Simulation summary

formula & symmetry & system & method & remark & result & observed \\
\hline
tetragonal CrHfF6 & I4/mmm, no. 139 & pressure: 6 GPa & DFT-PBEsol & - & largest atomic spin magnetic moment 3.671 Bohr magnetons & - \\
Ruddlesden–Popper Ba3Hf2S7 & I4/mmm, no. 139 & - & SCAN+rVV10 & - & harmonic average of the effective mass of holes over crystal directions 0.809 m_0 & - \\
orthorhombic Cr2O3 & Immm, no. 71 & ferromagnetic alignment & DFT (LDA) & - & net spin moment 1.18 μB/atom & - \\
trigonal Ni3CuAl2 & P3m1, no. 156 & - & DFT (LDA) & - & formation energy -0.20 eV atom⁻¹ & - \\
monoclinic ordered LuP0.25As0.25Sb0.5 & P2/m, no. 10 & - & DFT-HSE06 & - & theoretical electronic band gap 0.00 eV & - \\
UAg2Ge2 & I4/mmm & - & DFT-PBEsol & - & net spin moment 0.54 μB/atom & - \\
monoclinic ordered AlP0.6As0.4 & C2, no. 5 & - & DFT (LDA) & - & theoretical electronic band gap 1.35 eV & - \\
orthorhombic Zr4CrCN4 & Imm2, no. 44 & - & DFT-r2SCAN & - & net spin moment 0.25 μB/atom & - \\
WSe2 & P-6m2 & - & r2SCAN+rVV10 & - & average volume per atom 21.4 Å^3/atom & WSe2 (P63/mmc): volume 20.15 Å³/atom (diffraction) \\
TaSSe & - & 2D form & DFT-r2SCAN & doubtful & WF 5.86 eV & - \\
rhombohedral InAlS3 & R3c, no. 161 & - & mBJ & - & harmonic average of the effective mass of holes over crystal directions 0.799 m_0 & - \\
cubic ordered Zr0.75Ti0.25O2 & P-43m, no. 215 & pressure: 5 GPa & DFT-r2SCAN & - & average volume per atom 10.7 Å^3/atom & - \\
Hg5ZnSe5Te & Pmm2 & - & Stillinger-Weber (force field) & - & average volume per atom 28.1 Å^3/atom & - \\
NbPt4Se8Te2 & P3m1 & +2.4% biaxial strain in the (0001) plane, other dimensions held & HSE06+D3(BJ) & - & N(E) within ~0.4 eV of EF 0.242 states/eV per atom & - \\
orthorhombic Pt2Ni & Immm, no. 71 & FM state & DFT-PBEsol & - & average volume per atom 13.7 Å^3/atom & - \\
trigonal Rh5Co & P-3m1, no. 164 & (0001) biaxial strain, ε = -0.5% & DFT-HSE06 & - & N(E) within ~0.2 eV of EF 0.729 states/eV per atom; electron spin polarization in an energy window around EF -13.59 %; largest atomic spin magnetic moment 2.318 Bohr magnetons & - \\
rhombohedral Ga3Al2N4P & R3m, no. 160 & +2.4% uniaxial deformation along [0001] & DFT-r2SCAN & - & average volume per atom 12.7 Å^3/atom & - \\
hexagonal YNbCN & P-6m2, no. 187 & - & DFT-r2SCAN & - & density 6.770 g/cm³; mean nearest-neighbour distance 2.302 angstrom; lattice parameter along the a axis 3.239 angstrom; cell parameter along the c axis 11.22 angstrom; mean Y-site bond distance (CN = 6) 2.415 angstrom & - \\
orthorhombic YAuOS & Cmme, no. 67 & - & DFT-HSE06 & - & formation energy -2.08 eV atom⁻¹ & - \\
orthorhombic TiTaGe2Si2 & F222, no. 22 & - & DFT-HSE06 & without LO-TO splitting & maximum zone-center phonon frequency (no LO-TO splitting) 374 1/cm & - \\
rhombohedral Cd2InSbO6 & R3, no. 146 & [0001] axis strained by +2.25%, remaining dimensions unchanged & r2SCAN+D3(BJ) & - & theoretical electronic band gap 1.23 eV & - \\
monoclinic C14H24N2NiO15P4 & C2/c, no. 15 & pressure: 1.5 GPa & DFT-HSE06 & - & net spin moment 0.03 μB/atom & - \\
trigonal CaIrAlO6 & P-31c, no. 163 & cell parameters taken from BaIrAlO6 & DFT-HSE06 & doubtful & theoretical Eg^dir 0.173 eV & - \\
hexagonal Ti6Ge2Ta & P-62m, no. 189 & - & AM05 & doubtful: it includes the strain energy of another functional's geometry & formation energy -0.30 eV atom⁻¹ & - \\
monoclinic C4H7N3S2 & P21/c, no. 14 & - & SevenNet-0+D3(BJ) (machine-learned potential) & doubtful: it relaxed to a cell whose proportions differ from the given one's by over 8% & average volume per atom 10.1 Å^3/atom & - \\
Cs2KVI6 & Fm-3m & - & AM05 & - & net spin moment 0.20 μB/atom & - \\
Ni5ZnAl2 & Cmmm & - & DFT-PBEsol & - & N(E) within ~0.2 eV of EF 0.296 states/eV per atom & - \\
trigonal ordered Mg0.5Cd0.25Zn0.25S & P3m1, no. 156 & 10% unlike-species pairs, P3m1 ordering & DFT-HSE06 & - & formation energy -1.18 eV atom⁻¹ & - \\
MnCo3Ga2 & P-3m1 & - & DFT-r2SCAN & - & formation energy -0.25 eV atom⁻¹ & - \\
trigonal ordered Ga0.625Al0.375Se0.875S0.125 & P3m1, no. 156 & - & r2SCAN+D3(BJ) & - & harmonic average of the effective mass of holes over crystal directions 0.602 m_0 & - \\
Ca2Ni6SiC & R-3m & - & BLYP & doubtful: it includes the strain energy of another functional's geometry & formation energy -0.37 eV atom⁻¹ & - \\
La2Cu2AlInGa4 & Pmm2 & +1.5% biaxial strain in the (100) plane & DFT-HSE06 & - & theoretical electronic band gap 0.00 eV & - \\